Volume, by material and method

Pu5Ru3 (I4/mcm)
- calculated, r²SCAN: 21.91 Å³/atom
- calculated, GGA-PBE: 21.44 Å³/atom
- lab: 20.63 Å³/atom (diffraction)
- lab: 20.83 Å³/atom (diffraction)

C12H12N6O4 (P-1)
- calculated, r²SCAN+rVV10: 9.6 Å³/atom
- lab: 10.56 Å³/atom (293 K, diffraction)

LaNi2Al3 (Cmcm)
- calculated, GGA-PBE: 17.16 Å³/atom
- calculated, r²SCAN: 16.84 Å³/atom
- lab: 17.06 Å³/atom (diffraction)

C6H11O5N (P1)
- calculated, r²SCAN+rVV10: 7.84 Å³/atom
- calculated, LDA: 7.465 Å³/atom
- calculated, rVV10: 8.073 Å³/atom
- lab: 8.15 Å³/atom (150 K, diffraction)

Ba3Zr2S7 (I4/mmm)
- calculated, GGA-PBE: 27.06 Å³/atom
- calculated, SevenNet-0 (machine-learned potential): 27.39 Å³/atom
- calculated, r²SCAN: 26.95 Å³/atom
- lab: 26.55 Å³/atom (295 K, diffraction)

C6H5N3O (P21/c)
- calculated, r²SCAN+rVV10: 9.52 Å³/atom
- lab: 9.89 Å³/atom (100 K, diffraction)

C6H10N4O6 (C2/c)
- calculated, r²SCAN+rVV10: 9.29 Å³/atom
- lab: 9.65 Å³/atom (100 K, diffraction)

TmRh3B (Pm-3m)
- calculated, GGA-PBE: 14.56 Å³/atom
- calculated, r²SCAN: 14.24 Å³/atom
- lab: 14.24 Å³/atom (diffraction)

ZrCoSn (P-62m)
- calculated, GGA-PBE: 17.71 Å³/atom
- calculated, r²SCAN+rVV10: 17.46 Å³/atom
- calculated, GGA-PBEsol: 17.04 Å³/atom
- lab: 17.48 Å³/atom (diffraction)

C5H6Br2N2O2 (Pnma)
- calculated, r²SCAN+rVV10: 11.42 Å³/atom
- lab: 12.37 Å³/atom (291 K, diffraction)

rock-salt MnTe
- calculated, r²SCAN: 24.73 Å³/atom
- calculated, r²SCAN+rVV10: 24.31 Å³/atom
- lab: 26.73 Å³/atom (diffraction)

BeAlSiO4(OH) (P21/c)
- calculated, r²SCAN: 8.67 Å³/atom
- calculated, HSE: 8.67 Å³/atom
- calculated, GGA-PBEsol: 8.71 Å³/atom
- lab: 8.67 Å³/atom (diffraction)